compound; symmetry; case; functional; remark; computed energy band gap [eV]; lab value
BaPbAsI; Pmm2; -; hybrid DFT (HSE06); -; 0.52; -
CuAu-ordered GaAlAs2; P-4m2; -; HSEsol; -; 1.62; -
FeCoB; Ima2; -; DFT (LDA); -; 0.00; -
In4Ga2P5As; Pm; -; HSE06@PBE; -; 1.00; -
MgCd5S6; P3m1; -; DFT (r2SCAN); -; 1.83; -
NbWTaS6; -; sheet; WC; doubtful: so small a gap may close between the k-points; 0.03; -
SnSi7; P3m1; +2% biaxial strain in the (0001) plane, other dimensions held; rSCAN; doubtful: the gap is so narrow that the bands may be crossed or inverted; 0.14; -
CoAl; P213; -; DFT (r2SCAN); doubtful: so small a gap may close between the k-points; 0.05; CoAl (Pm-3m): band gap = 0 eV (metallic, no gap)
MgAgP; P-62m; -; DFT (PBE); -; 0.00; -
SnHfO4; Cmmm; -; GW (G0W0@PBE); -; 3.98; -
Ge2Si3; C2/m; -; DFT (PBEsol); -; 0.31; -
CrBr2; P-3m1; pressurized to 3 GPa; rVV10; -; 0.00; -
σ-Ni2P2O7; P21/c; +1% (001) biaxial strain; HSEsol; not the ground state; 4.85; -
HgPbF6; P4/mmm; on the lattice of HgGeF6; PBE+D3(BJ); -; 0.00; -
GeSiN2O; Cm; +1% (001) biaxial strain; DFT (PBEsol); -; 3.44; -
Y3ScCu4; Im-3m; -1.5% (001) biaxial strain; DFT (PBEsol); -; 0.00; -
KRbSn2O3; R-3m; -; HSE06@PBE; -; 1.55; -
Zn8S5Se3; P3m1; ε = +2% along [1-100], all other strain components zero; HSE06@PBE; -; 2.39; -
Tl2Ga2SeTe3; Fmm2; -; DFT (r2SCAN); -; 0.54; -
SrPbTi2O6; P4/mmm; +1.5% biaxial strain in the (001) plane; DFT (PBE); -; 1.87; Pb0.5Sr0.5TiO3 (alloy): optical gap = 3.55 eV (film)
B4N3As; Pmm2; +1% biaxial strain in the (100) plane; DFT (PBEsol); -; 0.00; -
MgTi; R-3m; -; DFT (PBEsol); -; 0.00; -
TaAgCo2; P4/mmm; on the lattice of TaRuCo2; DFT (PBE); -; 0.00; -
WP; I41md; -; RPBE; -; 0.00; WP (Pnma): band gap = 0 eV (a metal, no gap)